{"compound": "cadmium indium selenide", "space_group": "I-42m, no. 121", "system": "+2.4% (001) biaxial strain, out-of-plane dimension fixed", "experimental value": "unstrained CdIn2Se4 (α, P-42m): smallest direct gap 1.64 eV (optical absorption)", "method": "HSE06@PBE", "calculated min. direct gap [eV]": 1.464}
{"compound": "ordered Ge₀.₅Sn₁.₅SiN₄", "space_group": "C2, no. 5", "system": "(001) in-plane biaxial strain of -1.5%", "method": "PBEsol", "average electron effective mass [m0]": 0.22}
{"compound": "ordered Ta₀.₄Nb₀.₆N", "space_group": "R-3m, no. 166", "system": "at a pressure of 5 GPa", "method": "PBEsol", "D(E) averaged from about 0.2 eV below to about 0.2 eV above EF [states/eV per atom]": 0.434}
{"compound": "YGaO3", "space_group": "R-3", "system": "R-3 order with 43% unlike pairs", "method": "optB88-vdW", "remark": "doubtful: it includes the strain energy of another functional's geometry", "relative energy vs. the R32 ordering with 71% heteroatomic pairs [meV atom⁻¹]": 30.36}
{"compound": "InLiO", "space_group": "P4/mmm, no. 123", "method": "r2SCAN", "D(E) averaged from about 0.2 eV below to about 0.2 eV above EF [states/eV per atom]": 0.118}
{"compound": "rutile-type tungsten dioxide", "method": "PBEsol", "D(E) averaged from about 0.2 eV below to about 0.2 eV above EF [states/eV per atom]": 0.280}
{"compound": "Cu₃InO₂", "space_group": "P2, no. 3", "system": "(001) in-plane biaxial strain of +2.4%", "method": "PBE", "a-axis lattice constant [Å]": 4.800, "b [Å]": 4.490, "c-axis length [Å]": 9.255, "mass per unit volume [g/cm³]": 5.745, "mean nearest-neighbor separation [Å]": 1.949, "smallest first-neighbour distance of oxygen [Å]": 1.844}
{"compound": "t-hafnium dioxide", "method": "BLYP", "energy difference ΔE with respect to the fluorite structure [meV atom⁻¹]": -49.31}
{"compound": "gray arsenic", "experimental value": "volume 21.30 Å³/atom (4 K, diffraction)", "method": "PBE", "average volume per atom [Å³/atom]": 22.6}
{"compound": "ordered Sn₀.₅Ge₀.₅Se", "space_group": "Pmc2₁, no. 26", "system": "(001) in-plane biaxial strain of -0.75%", "method": "LDA", "remark": "doubtful", "average electron effective mass [m0]": 0.20}
{"compound": "NaCl-type scandium bismuthide", "method": "PBE", "elastic stiffness constant C44 [GPa]": 20.52}
{"compound": "AlAsPdTi", "space_group": "Pmn2₁, no. 31", "method": "PBE", "a-axis lattice constant [Å]": 3.588, "b [Å]": 5.824, "c-axis length [Å]": 6.543, "mass per unit volume [g/cm³]": 6.223, "mean nearest-neighbor separation [Å]": 2.550, "smallest first-neighbour distance of arsenic [Å]": 2.560}
{"compound": "Sn3Ge5", "space_group": "P-43m", "method": "r2SCAN", "average volume per atom [Å³/atom]": 27.3}
{"compound": "GeN₄Sn₂", "space_group": "I-42d, no. 122", "method": "PET-MAD-S 1.6 (machine-learned potential)", "average volume per atom [Å³/atom]": 13.6}
{"compound": "GaSe", "system": "sheet", "method": "HSE06@PBE", "ionization energy [eV]": 6.28}
{"compound": "Na2TaNbO6", "space_group": "R3", "method": "r2SCAN+rVV10", "remark": "doubtful", "direction-averaged hole mass mh (harmonic mean) [m0]": 5.324}